{"formula": "NaV2O4", "sg": "Ama2, no. 40", "xc": "r2SCAN+U", "net magnetic moment μ [μB/atom]": 0.00}
{"formula": "NiP", "sg": "Fm-3m, no. 225", "expt.": "NiP (Pbca): volume 12.72 Å³/atom (diffraction)", "xc": "PBE", "mean atomic volume [Å^3/atom]": 16.3}
{"formula": "LiGdAl2", "sg": "Fm-3m, no. 225", "xc": "r2SCAN", "mean atomic volume [Å^3/atom]": 20.4}
{"formula": "In2Ti3TeO12", "sg": "C2, no. 5", "xc": "PBEsol", "thermal pressure coefficient at 300 K (PBEsol) [MPa/K]": 3.03}
{"formula": "Co3Ni", "sg": "P63/mmc, no. 194", "xc": "r2SCAN", "net magnetic moment μ [μB/atom]": 1.53}
{"formula": "LuAlO3", "sg": "Ia-3, no. 206", "expt.": "LuAlO3 (perovskite, Pnma): density 8.34 g/cm³ (single crystal)", "xc": "r2SCAN", "crystallographic density D_x [g/cc]": 7.40, "energy relative to the most stable decomposition products [meV atom⁻¹]": 42, "crystal binding energy relative to isolated atoms [eV per atom]": 6.86}
{"formula": "Zr5CuSn3", "sg": "P63/mcm, no. 193", "xc": "PET-MAD corrected by r2SCAN", "volumetric latent heat ρL_f (with ρ of the cold crystal) [kJ/cm³]": 2.88}
{"formula": "Ho3Pt3PbGe2", "sg": "P-62m, no. 189", "xc": "PBE", "crystallographic density D_x [g/cc]": 12.66, "energy relative to the most stable decomposition products [meV atom⁻¹]": 137, "electronic DOS g(E_F) [per eV per atom]": 0.43}
{"formula": "Ti5CuP2", "sg": "C2", "xc": "r2SCAN", "remark": "the magnetic order is undecided", "maximum on-site magnetic moment [μB]": 0.45, "μ_0M_s [T]": 0.08, "magnitude of the spin polarisation P at the Fermi energy [%]": 2, "energy by which FM order is favored over the best competing order [meV per magnetic atom]": -1.4}
{"formula": "Pb2OI2", "sg": "Ibam", "xc": "HSE06", "theoretical smallest direct band-gap energy E_g,dir [eV]": 2.98}
{"formula": "Cs2Ge5", "sg": "P63/mmc", "xc": "r2SCAN", "crystallographic density D_x [g/cc]": 3.85, "crystal binding energy relative to isolated atoms [eV per atom]": 3.09}
{"formula": "Cs2AgF6", "sg": "Cmcm, no. 63", "xc": "PBEsol", "remark": "the magnetic order is undecided", "maximum on-site magnetic moment [μB]": 0.35, "μ_0M_s [T]": 0.00, "energy by which FM order is favored over the best competing order [meV per magnetic atom]": 0.0}
{"formula": "defect stannite ZnIn2Se4", "expt.": "ZnIn2Se4 (I-42m): band gap 1.82 eV (film, 293 K, optical absorption)", "xc": "HSE06", "theoretical smallest direct band-gap energy E_g,dir [eV]": 1.79}
{"formula": "BaFe2O4", "sg": "Cmc21, no. 36", "xc": "r2SCAN+U fit to orders", "magnon band width W_mag (fit to spin configurations) [meV]": 133, "θ_CW (fit to energies of magnetic configurations) [K]": -1296, "spin-wave velocity v_sw from exchange constants fitted to different magnetic orders [km s⁻¹]": 37.0, "mean-field Néel temperature T_N from energy mapping [K]": 1280}
{"formula": "LiTa2W2B5", "sg": "Cmcm, no. 63", "xc": "PBE", "formation energy [eV per atom]": -0.46}
{"formula": "Cd2B2O5", "sg": "C2, no. 5", "xc": "HSE06", "theoretical smallest direct band-gap energy E_g,dir [eV]": 4.05}